{"compound": "tetragonal Sn₃TiO₅", "space_group": "P4mm", "method": "DFT-r2SCAN", "average volume per atom [Å³ per atom]": 15.1}
{"compound": "hexagonal HfSi₂ (hafnium disilicide)", "space_group": "P6₂22", "method": "DFT-r2SCAN", "average volume per atom [Å³ per atom]": 16.0, "experiment": "HfSi2 (Cmcm): volume = 16.23 Å³/atom (diffraction)"}
{"compound": "hexagonal SnSc₂N", "space_group": "P6₃/mmc", "method": "DFT-r2SCAN", "average volume per atom [Å³ per atom]": 16.9}
{"compound": "hexagonal MoIn₂S₂", "space_group": "P6₃/mmc", "method": "vdW-DF-cx", "average volume per atom [Å³ per atom]": 21.5}
{"compound": "hexagonal Ni₂Ge (dinickel germanide)", "space_group": "P-62m", "method": "DFT-r2SCAN", "average volume per atom [Å³ per atom]": 11.7}
{"compound": "rhombohedral HfCaAs₂", "space_group": "R-3m", "method": "DFT-r2SCAN", "average volume per atom [Å³ per atom]": 22.7}
{"compound": "cubic Al₂BeSe₄", "space_group": "Fd-3m", "method": "DFT-PBEsol", "average volume per atom [Å³ per atom]": 19.3}
{"compound": "tetragonal IrLaCa₃", "space_group": "P4/mmm", "method": "DFT-r2SCAN", "average volume per atom [Å³ per atom]": 36.0}